Calculated properties

A (001)-oriented surface of rutile VO2 (8.2 Å film) was studied in DFT-LDA, where its surface energy equals 1.50 J m⁻².

MoHfP2 (Imm2, no. 44) was studied in GGA-PBEsol, where its E_f equals -1.01 eV atom⁻¹.

Within GGA-PBE, a (001)-oriented surface of PtS2 (Pa-3, no. 205) (8.7 Å film) (remark: doubtful: the cells may differ in a second way, such as a distortion that only some of them made, so their differences needn't come from the stated change) is found to have a theoretical E_gap of 0.29 eV. Experiment gives bulk PtS2 (P-3m1) a band gap of 0.95 eV (layer-type structure).

Within GGA-PBE, TiRuO4 (Cmmm) is found to have a near-Fermi-level density of states (DOS, window half-width ≈ 0.2 eV) of 0.552 states/eV per atom, a spin polarisation of the electronic states near the Fermi level of -38.59 % and a largest single-site spin moment (m_max) of 0.769 μB.

A sheet of Sb3GaSe4Te2 (Cm) (1 layer) was studied in DFT-LDA (remark: doubtful), where its electron affinity χ equals 4.61 eV.

SnAuCu (I4/mmm, no. 139) was studied in GGA-PBE, where its a equals 4.169 Å, its unit cell dimension c equals 12.96 Å, its mass per unit volume equals 11.19 g/cm^3, its average nearest-neighbour interatomic distance equals 2.714 Å and its shortest interatomic contact equals 2.682 Å.

A (010)-oriented surface of WNbCN (Cm, no. 8) (8.7 Å film) was studied in DFT-LDA, where its workfunction equals 4.53 eV.

A sheet of Mo3ReS8 (Cm) (1 layer) was studied in DFT-LDA, where its theoretical E_gap equals 0.00 eV.

SnC (P3m1, no. 156) was studied in r²SCAN, where its average volume per atom equals 16.5 Å³ per atom.

The (11-20) surface of Ag2Cu3Cl4Br (R3m) (7.9 Å film) was studied in GGA-PBE, where its theoretical lowest direct bandgap equals 1.232 eV.

AlCo8Nb3 (C2/m, no. 12) was studied in MACE-MPA-0 (machine-learned potential), where its E_f equals -0.20 eV atom⁻¹.

Within GGA-PBE, a (001)-oriented surface of rutile RuO2 (6.2 Å film) is found to have a workfunction of 4.41 eV. Experiment gives RuO2 (P42/mnm) a work function of 4.9 eV.

Within GGA-PBEsol, the (11-20) surface of PdPtSbBi (P3m1) (4.2 Å film) is found to have a surface energy of 0.62 J m⁻².

A (001)-oriented surface of Th2S3-type Ti2O3 (16.4 Å film) was studied in GGA-PBEsol (remark: doubtful: it includes the strain energy of another functional's geometry), where its surface energy equals 2.01 J m⁻².

Within GGA-PBE, orthorhombic MgSiN2 (Pna21) is found to have a mass per unit volume of 3.063 g/cm^3, an average nearest-neighbour interatomic distance of 1.840 Å, an a of 5.321 Å, a cell parameter along the b axis of 6.506 Å, a unit cell dimension c of 5.038 Å and a Si–neighbour distance averaged over the 4 closest atoms of 1.767 Å. Experiment gives it a density of 3.12 g/cm³ (X-ray density, X-ray powder diffraction) and a = 5.272, b = 6.473, c = 4.986 Å (300 K, time-of-flight neutron powder diffraction, on the paper's own axes).

NiAl3 (Pm-3m, no. 221) was studied in MACE-MPA-0 (machine-learned potential), where its E_f equals -0.22 eV atom⁻¹. Measurements on NiAl3 (orthorhombic, Pnma) find a formation enthalpy of -36 kcal/mol, or -0.39 eV/atom (298 K).

A (100) film of NiSi (about 10 Å thick, with Ge for the outermost Si) was studied in revPBE, where its workfunction equals 4.55 eV.

Si-site Sb (site 3 of 3) in Ta2Ti3Si3 (Ama2, no. 40) (1 in 12) was studied in rev-vdW-DF2 (remark: doubtful: it includes the strain energy of another functional's geometry), where its energy of substitution equals 1.82 eV.

Within r²SCAN, a (11-20)-oriented surface of lithium niobite (NbLiO2) (7.2 Å film) is found to have an average nearest-neighbour interatomic distance of 1.983 Å, a slab thickness d between the centres of the outermost atoms of 5.719 Å and a shortest interatomic contact of 1.939 Å.

Within GGA-PBE, a neutral Ca vacancy (6-fold site) in LiCa4GaAs4 (Cm) (30-atom cell, from the pure elements) is found to have a defect formation energy of 4.23 eV.

A (100)-oriented surface of Al2GaRu2Pt (Cmmm, no. 65) (8.5 Å film) was studied in DFT-LDA, where its density of states at the Fermi level equals 0.554 states/eV per atom.

Within GGA-PBEsol, Sc3Ga2N5 (C2/m) is found to have an E_f of -1.27 eV atom⁻¹.

Within HSE06@PBE, a (11-20)-oriented surface of ordered Mg0.5Zn0.5O (P3m1, no. 156) (8.2 Å film) is found to have a theoretical E_gap of 3.90 eV. Experimentally, Mg0.5Zn0.5O (alloy) has a band gap of 4.5 eV (film).

Within HSE, TiGe2O6 (C2, no. 5) is found to have a theoretical lowest direct bandgap of 5.848 eV.

A neutral Ni-on-Fe antisite defect in Ni6FeMn (Fm-3m, no. 225) (32-atom cell) was studied in GGA-PBEsol, where its mean radial displacement of the defect's first coordination shell (positive outward) equals -0.004 Å and its maximum displacement of a host atom from its unrelaxed position equals 0.004 Å.

A neutral C vacancy in YB2C2 (C2/m) (30-atom cell) was studied in r²SCAN, where its mean radial displacement of the defect's first coordination shell (positive outward) equals 0.081 Å and its maximum displacement of a host atom from its unrelaxed position equals 0.587 Å.

A (100)-oriented surface of Al2GaP3 (I-4m2, no. 119) (7.8 Å film) was studied in GGA-PBE, where its theoretical E_gap equals 1.38 eV.

Within r²SCAN+D3(BJ)-ATM, TiVO4 (Pc) is found to have a net magnetic moment μ of 0.17 μ_B/atom.

Within GGA-PBE, ZnK4AsP (R3m, no. 160) (remark: doubtful) is found to have a static εr of 8.9.

Within GGA-PBEsol, Zr2TiN3 (P-3m1) is found to have an a of 3.147 Å, a unit cell dimension c of 7.678 Å, a mass per unit volume of 6.866 g/cm^3, an average nearest-neighbour interatomic distance of 2.206 Å and a shortest interatomic contact of 2.158 Å.

Ti-site In in rhombohedral TiBaO3 (1 in 7) was studied in rSCAN (remark: doubtful), where its M_tot per cell equals 1 μB.

A sheet of H3OF (Pnma, no. 62) (2 layers) was studied in HSE06@PBE, where its valence band maximum below the vacuum level equals 10.67 eV.